Simulation summary

Formula; Space group; System; Method; Remark; Result; observed
La2Li3AlGe4; P-4m2; -; PET-OMat-S (machine-learned potential); without LO-TO splitting; highest optical phonon frequency at Γ 453 cm-1; -
AlAs2GaN4; I-4; -; DFT (PBEsol); -; D(E) averaged from about 0.2 eV below to about 0.2 eV above EF 0.250 states/eV per atom; -
chalcopyrite GaCuS2; -; biaxially strained by -3.6% in the (110) plane, cell otherwise fixed; hybrid DFT (HSE06); -; calculated electronic band gap 2.52 eV; unstrained GaCuS2 (chalcopyrite, I-42d): band gap 2.5 eV
51R-SiC; -; +3.6% uniaxial deformation along [0001]; Tersoff (force field); -; "E_strained − E_unstrained 21.55 meV/atom; uniaxial stress σ (positive in tension) 18.59 GPa"; -
Cu3LaO4; Pm-3n; -; hybrid DFT (HSE06); -; volume 11.9 Å³/atom; -
Al3AgCo2; P3m1; -; DFT (PBEsol); -; volume 14.1 Å³/atom; -
La3Zn4Sn2; C2/m; -; DFT (PBEsol); -; volume 24.2 Å³/atom; -
Cd3S2Te; Cm; +4.5% (001) biaxial strain; GW (G0W0 from PBEsol); -; calculated electronic band gap 0.99 eV; -
Ca3SiO; Imma; -; hybrid DFT (HSE06); -; calculated minimum direct energy gap 0.618 eV; band gap 0.87 eV (powder, diffuse reflectance)
Mn2Ru5RhGa4; Cm; +2% biaxial strain in the (010) plane; DFT (PBEsol); not the ground state; "unit-cell edge length a 8.567 angstrom; b 5.871 angstrom; lattice parameter c 6.754 angstrom; theoretical density 10.28 g/cc; mean nearest-neighbor separation 2.555 angstrom; minimum distance from Ru to its nearest neighbors 2.533 angstrom"; -
Sc4PtNi2Al; R-3m; -; r²SCAN+rVV10; -; volume 17.0 Å³/atom; -
Ga4B3P7; R3; -; DFT (r2SCAN); -; volume 16.1 Å³/atom; -
InNi2; Cmcm; -; mBEEF; -; "D(E) averaged from about 0.2 eV below to about 0.2 eV above EF 0.718 states/eV per atom; relative energy vs. the P63/mmc polymorph -20.58 meV/atom"; -
HgLi2GeS2Se2; Fmm2; -1% (001) biaxial strain; hybrid DFT (HSE06); -; "calculated minimum direct energy gap 2.208 eV; E_strained − E_unstrained 0.932 meV/atom; mean in-plane stress σ∥ (positive = tensile) -0.660 GPa"; -
AlTlCs2Cl6; Fm-3m; -; DFT (PBEsol); -; hole effective mass mh* harmonically averaged over directions 1.183 m₀; -
Sn4AgNi2; R-3m; -; WC; -; D(E) averaged from about 0.2 eV below to about 0.2 eV above EF 0.378 states/eV per atom; -
Zr3Pb2O8; C2/m; -; hybrid DFT (HSE06); -; "unit-cell edge length a 12.60 angstrom; b 6.456 angstrom; lattice parameter c 5.543 angstrom; theoretical density 6.406 g/cc; mean nearest-neighbor separation 2.121 angstrom; angle between the a and c axes of the conventional cell 110.2 °"; -
Be2Si2BiAs3; C2; -; mTASK; -; "hole effective mass mh* harmonically averaged over directions 0.215 m₀; median optical excitation energy 5.272 eV"; -
V7Ag; I4/mmm; -; PET-OMAD-S (machine-learned potential); -; ΔHf 0.13 eV atom⁻¹; -
Sn2Co; I4/mcm; -0.75% uniaxial deformation along [001]; rVV10; -; D(E) averaged from about 0.2 eV below to about 0.2 eV above EF 0.495 states/eV per atom; -
C22H12N2O2S; P-1; under an applied pressure of 1 GPa; DFT (LDA); doubtful; hole effective mass mh* harmonically averaged over directions 5.437 m₀; -
InSnO4; I-4m2; -1.2% (110) biaxial strain; DFT (PBEsol); -; volume 14.4 Å³/atom; -
anti-ThCr2Si2-type BiGd2O2; -; -2% (001) biaxial strain; DFT (PBEsol); -; calculated electronic band gap 0.00 eV; -
PbCuDy; P63mc; -; hybrid DFT (HSE06); -; volume 22.6 Å³/atom; -